Simulation summary

DFT-r2SCAN run on B3NP2 (space group Imm2), (100) surface, 7.5 Å film finished: E_vac − E_CBM = 4.58 eV
HSE06@PBE run on sinoite (N₂OSi₂), neutral point defect V_N, 30-atom simulation cell finished: calculated largest spacing between adjacent energy levels near the Fermi level = 2.161 eV, calculated E_LUMO − E_HOMO = 1.665 eV, net μ_spin per cell = 1 Bohr magnetons, largest local magnetic moment (spin contribution) = 0.179 Bohr magnetons
DFT-PBEsol run on Sn3PbS2Se2, sheet finished: ΔE_mix vs. isostructural 2D Sn₂SSe and 2D Pb₂SSe = 6.546 meV/atom
SevenNet-0 (machine-learned potential) run on thortveitite-type O₇Sc₂Si₂ finished: mean atomic volume = 11.8 Å³ per atom [expt.: volume = 11.47 Å³/atom (diffraction)]